Computed values

We ran MS2 on Nb3Sn [Pm-3m] and found that its volume is 18.6 A^3/atom. Experiment gives Nb3Sn (Pm-3n) a volume of 18.64 Å³/atom (diffraction). When B2NAs [P3m1] is calculated with SevenNet-0 (machine-learned potential) (remark: doubtful: it relaxed to a cell whose proportions differ from the given one's by over 8%), the volume is 9.3 A^3/atom. We ran SevenNet-l3i5+D3(BJ) (machine-learned potential) on cubic InN and found that its volume is 15.9 A^3/atom. When InN (P63mc) is measured, the volume is 15.39 Å³/atom (diffraction). We ran PET-MAD-S 1.6 (machine-learned potential) on Ru2SnSeS2 [Pc] and found that its volume is 17.9 A^3/atom. When GeSSe [P3m1] is calculated with LDA, the modulus of rigidity (Hill average) is 22.24 GPa, the Hill Young's modulus E_H is 56.90 GPa, the C11 is 137.0 GPa, the C12 is 49.61 GPa, the C13 is 22.95 GPa and the C33 is 31.72 GPa. When a sheet of NiSe is calculated with r2SCAN, the near-Fermi-level density of states (DOS, window half-width ≈ 0.2 eV) is 1.206 states/eV per atom. We ran r2SCAN on half-Heusler LaPtBi [F-43m] and found that its bulk elastic modulus is 84 GPa. We ran vdW-DF2 on CaSc2ZrO6 [R32] and found that its calculated bandgap is 3.19 eV. When SiGe [P-3m1] (+1.6% biaxial strain in the (11-20) plane) is calculated with PBE (remark: without LO-TO splitting), the highest optical phonon frequency at Γ is 459 cm^-1. In experiments on Si0.5Ge0.5 (diamond-type random alloy, Fd-3m), the highest zone-centre phonon is 490 cm⁻¹ (film, 300 K, Raman scattering). When Mg6S3SeTe2 [P3m1] is calculated with PET-OMat-S (machine-learned potential), the ΔH_f is -1.16 eV/atom. We ran r2SCAN on HfTi5C3N3 [Cm] (+1.2% biaxial strain parallel to (100)) and found that its calculated bandgap is 0.00 eV. When Hf3CN2 [P21/m] (-2% biaxial strain in the (001) plane) is calculated with r2SCAN, the near-Fermi-level density of states (DOS, window half-width ≈ 0.4 eV) is 0.242 states/eV per atom, the strain-induced change in total energy is 17.44 meV/atom and the mean in-plane stress (negative in compression) is -11.79 GPa.